DFT results

[r2SCAN] GdCmO3 (No. 164): max. atomic moment = 6.84 μB, net magnetization = 0.00 T, lowest energy among non-FM spin configurations, referenced to FM = -17 meV per magnetic atom
[r2SCAN] LiMg4Ni3O8 (P4/mmm): max. atomic moment = 1.56 μB, net magnetization = 0.00 T, absolute value of the spin polarization at E_F = 0.0 %, lowest energy among non-FM spin configurations, referenced to FM = -73 meV per magnetic atom
[r2SCAN] Gd2Ta11Os7 (No. 10): max. atomic moment = 7.05 μB, net magnetization = 0.47 T, absolute value of the spin polarization at E_F = 3 %, lowest energy among non-FM spin configurations, referenced to FM = 0.0 meV per magnetic atom
[r2SCAN] GdNiGe (No. 62): max. atomic moment = 7.07 μB, net magnetization = 0.00 T, absolute value of the spin polarization at E_F = 0.0 %, lowest energy among non-FM spin configurations, referenced to FM = -6 meV per magnetic atom
[r2SCAN] Co2NiPd (No. 131): max. atomic moment = 2.13 μB, net magnetization = 1.23 T, absolute value of the spin polarization at E_F = 63 %, lowest energy among non-FM spin configurations, referenced to FM = 151.8 meV per magnetic atom
[r²SCAN+U] NaScCrF6 (No. 7) (remark: the magnetic order is undecided): max. atomic moment = 3.14 μB, net magnetization = 0.39 T, lowest energy among non-FM spin configurations, referenced to FM = 0.0 meV per magnetic atom
[r2SCAN] Sc6BeP2 (P-62m): max. atomic moment = 0.61 μB, net magnetization = 0.42 T, absolute value of the spin polarization at E_F = 55 %, lowest energy among non-FM spin configurations, referenced to FM = 46.6 meV per magnetic atom
[r2SCAN] Sc2CoCuSn2 (No. 156): max. atomic moment = 1.53 μB, net magnetization = 0.00 T, absolute value of the spin polarization at E_F = 0.0 %, lowest energy among non-FM spin configurations, referenced to FM = -77 meV per magnetic atom
[r²SCAN+U] K2NiF5 (No. 71): max. atomic moment = 0.90 μB, net magnetization = 0.00 T, lowest energy among non-FM spin configurations, referenced to FM = -70 meV per magnetic atom
[r2SCAN] VRu2Pd (No. 194) (remark: the magnetic order is undecided): max. atomic moment = 0.82 μB, net magnetization = 0.07 T, absolute value of the spin polarization at E_F = 26 %, lowest energy among non-FM spin configurations, referenced to FM = 0.0 meV per magnetic atom
[r2SCAN] Cs2CuMnCl6 (C2/m): max. atomic moment = 4.37 μB, net magnetization = 0.17 T, lowest energy among non-FM spin configurations, referenced to FM = -12.9 meV per magnetic atom
[r²SCAN+U] Cs3Co2F9 (No. 1) (remark: the magnetic order is undecided): max. atomic moment = 3.06 μB, net magnetization = 0.36 T, lowest energy among non-FM spin configurations, referenced to FM = 0.0 meV per magnetic atom
[r2SCAN] MnCo2B (No. 62): max. atomic moment = 3.04 μB, net magnetization = 1.76 T, absolute value of the spin polarization at E_F = 42 %, lowest energy among non-FM spin configurations, referenced to FM = 115 meV per magnetic atom
[r²SCAN+U] NiRuSbO6 (No. 102): max. atomic moment = 1.62 μB, net magnetization = 0.12 T, absolute value of the spin polarization at E_F = 34 %, lowest energy among non-FM spin configurations, referenced to FM = -66.2 meV per magnetic atom
[r²SCAN+U+rVV10] NiMn2VO6 (No. 1): max. atomic moment = 4.01 μB, net magnetization = 0.00 T, lowest energy among non-FM spin configurations, referenced to FM = -13 meV per magnetic atom
[r2SCAN] UOs2BeSi (No. 129): max. atomic moment = 1.97 μB, net magnetization = 0.31 T, absolute value of the spin polarization at E_F = 46 %, lowest energy among non-FM spin configurations, referenced to FM = 53.8 meV per magnetic atom
[r²SCAN+U] Li4Ni3W2O11 (No. 1) (remark: the magnetic order is undecided): max. atomic moment = 1.67 μB, net magnetization = 0.12 T, lowest energy among non-FM spin configurations, referenced to FM = -13 meV per magnetic atom
[r2SCAN] BaLa4PtSi4 (No. 63): max. atomic moment = 0.15 μB, net magnetization = 0.04 T, absolute value of the spin polarization at E_F = 6 %, lowest energy among non-FM spin configurations, referenced to FM = 0.0 meV per magnetic atom
[PBE] LiFePd6 (No. 225): max. atomic moment = 3.26 μB, net magnetization = 0.43 T, absolute value of the spin polarization at E_F = 12 %, lowest energy among non-FM spin configurations, referenced to FM = 68 meV per magnetic atom
[r2SCAN] EuCdSi (No. 194): max. atomic moment = 6.86 μB, net magnetization = 1.11 T, absolute value of the spin polarization at E_F = 94 %, lowest energy among non-FM spin configurations, referenced to FM = 14 meV per magnetic atom
[r²SCAN+rVV10] GaCrTe3 (No. 160) (remark: the magnetic order is undecided): max. atomic moment = 3.18 μB, net magnetization = 0.00 T, lowest energy among non-FM spin configurations, referenced to FM = 0.0 meV per magnetic atom
[r2SCAN] NbFe2P2 (No. 62): max. atomic moment = 0.93 μB, net magnetization = 0.00 T, absolute value of the spin polarization at E_F = 0.0 %, lowest energy among non-FM spin configurations, referenced to FM = -8 meV per magnetic atom
[r2SCAN] NaAcRe2O6 (No. 31): max. atomic moment = 1.16 μB, net magnetization = 0.00 T, lowest energy among non-FM spin configurations, referenced to FM = -412 meV per magnetic atom
[PBE] CoPt (No. 194): max. atomic moment = 1.96 μB, net magnetization = 0.94 T, absolute value of the spin polarization at E_F = 65 %, lowest energy among non-FM spin configurations, referenced to FM = 61 meV per magnetic atom [measured: CoPt (L1_0, P4/mmm): saturation magnetisation = 1.02 T; CoPt (P4/mmm): ordered moment = 1.7 μB (for Co, on a powder)]